Task: estimate the HSE06+D3 result for B3SeS4 (P1).
Answer: calculated min. direct gap 2.25 eV, volumetric mass density 2.42 g/cm3 and formation energy with respect to competing phases 27 meV atom⁻¹

Task: estimate the DFT-r2SCAN result for Cu2FeSnS4 (I-42m).
Answer: ΔHf -0.48 eV/atom
When Cu2FeSnS4 (I-42m) is measured, the formation enthalpy is -417.3 kJ/mol (298.15 K, calorimetry of reaction from binary sulfides).

Q: What does DFT-PBEsol give for KTlO2 (R-3m)?
A: The magnetic moment per atom is 0.00 Bohr magnetons per atom.

Q: What does DFT-PBE give for Mg4Mo3O13 (P-43m)?
A: The volumetric mass density is 1.61 g/cm3, the formation energy with respect to competing phases is 96 meV atom⁻¹ and the atomisation energy per atom is 5.54 eV/atom.

Task: estimate the DFT-PBE result for Na3AlH4I2 (Cmc21).
Answer: ΔHf -0.56 eV/atom

Task: estimate the DFT-r2SCAN result for NiSeS (P2/m).
Answer: ΔHf -0.33 eV/atom

Task: estimate the r²SCAN+rVV10 result for TiVO4 (Cmc21) (remark: the magnetic order is undecided).
Answer: maximum atomic magnetic moment μ_max 0.70 μB and μ0M 0.17 T

Task: estimate the DFT-PBE result for ZrIrGa (Pnma).
Answer: magnetic moment per atom 0.00 Bohr magnetons per atom

Q: What does r²SCAN+rVV10 give for PdSe6Br2 (P-1)?
A: The ΔHf is -0.17 eV/atom.

Task: estimate the DFT-HSE06 result for RbLaO2 (R-3m).
Answer: calculated Eg 4.86 eV

Q: What does DFT-PBE give for Pb2(SO4)F2 (C2/c)?
A: The calculated Eg is 3.71 eV.

Task: estimate the r²SCAN+rVV10 result for KAuO2 (Immm).
Answer: bulk modulus K 40 GPa

Q: What does r²SCAN+U give for Cs3NiO2(O2) (P-1)?
A: The volumetric mass density is 4.79 g/cm3 and the formation energy with respect to competing phases is 34 meV atom⁻¹.

Q: What does DFT-PBEsol give for RbSmTe2 (R-3m)?
A: The V/N is 37.1 Å³/atom.

Q: What does r²SCAN+rVV10 give for RbMn2Cd2P3 (R3m)?
A: The calculated min. direct gap is 0.54 eV.

Task: estimate the DFT-PBE result for cattierite (CoS2).
Answer: magnetic moment per atom 0.33 Bohr magnetons per atom
Experimentally, it has a saturation moment per atom of 0.3033 μB (pyrite, single crystal, magnetometry).